Simulation summary

formula & symmetry & case & theory & calculated energy gap [eV] & observed \\
\hline
CaZn$_{3}$O$_{4}$ & I$\bar{4}$2m & - & TPSS & 1.52 & - \\
B6N5As & R32 & - & r2SCAN+rVV10 & 1.91 & - \\
W$_{2}$TeO$_{9}$ & Cmmm & - & HSE06@PBE & 2.26 & - \\
cubic lanthanum ferrite & Pm$\bar{3}$m & at 6 GPa & PBE & 0.00 & - \\
GaAlN2 & P3m1 & - & r2SCANh & 3.81 & - \\
SnReSe4 & P2/m & - & LDA & 0.00 & - \\
wurtzite gallium arsenide & - & +2% biaxial strain in the (10-10) plane & GW (G0W0 from PBE) & 0.88 & unstrained GaAs (zincblende, F-43m): band gap 1.5 eV \\
SrZr$_{3}$O$_{6}$ & P4/mmm & - & HSE06 & 0.00 & - \\
Zr$_{2}$Pt$_{3}$S$_{2}$Se$_{8}$ & P$\bar{3}$m1 & +3.6% uniaxial strain along [11-20] & PBE+D3(BJ) & 0.00 & - \\
Lu$_{2}$MnAlO$_{6}$ & P4/mmm & - & LDA & 0.00 & - \\
Ruddlesden–Popper Sr3Ti2O7 & I4/mmm & - & AM05 & 1.85 & band gap 3.2 eV (layered perovskite) \\
CoNiSi$_{4}$ & C2/m & -4.5% biaxial strain in the (010) plane, other dimensions held & PBE & 0.00 & - \\
ScB$_{5}$N$_{6}$ & P3m1 & - & PBEsol & 0.89 & - \\
CdPbTe$_{2}$ & P3m1 & - & LDA & 0.61 & - \\
MgAl$_{2}$H$_{8}$ (magnesium alanate) & - & free-standing 2D crystal & PBEsol & 4.48 & - \\
Fe$_{4}$Pt$_{5}$Ni$_{7}$ & P$\bar{4}$m2 & +3% shear strain between [100] and [001] & PBEsol & 0.00 & - \\
In2O3 & Pnma & - & HSE06@PBE & 1.48 & In2O3 (cubic, Ia-3): band gap 2.8 eV (direct) \\
wurtzite zinc sulfide & - & +2.4% uniaxial strain along [11-20] & HSE06@PBE & 3.37 & unstrained ZnS (2H, P63mc): band gap 3.91 eV (2 K, gap at Gamma) \\
monoclinic H$_{2}$CdO$_{2}$ & - & +2% uniaxial strain along [100], other dimensions held & HSE06@PBE & 3.21 & H2CdO2 (P-3m1): band gap 4.45 eV (nanostructure, 40 nm, optical absorption) \\
GeSnSSe3 & - & sheet, on the lattice of TiSnSSe3 & HSE06 & 0.71 & - \\
MoSn$_{2}$S$_{6}$ & C2/m & - & r2SCAN+rVV10 & 0.00 & - \\
ordered MoS$_{0.25}$Se$_{1.75}$ & P3m1 & -1.5% biaxial strain in the (0001) plane & HSE06@PBE & 1.08 & - \\
SnGeO4 & Cmmm & - & PBEsol & 0.92 & - \\
HfZrNbN$_{3}$ & Imm2 & -1% uniaxial strain along [100] & LDA & 0.00 & - \\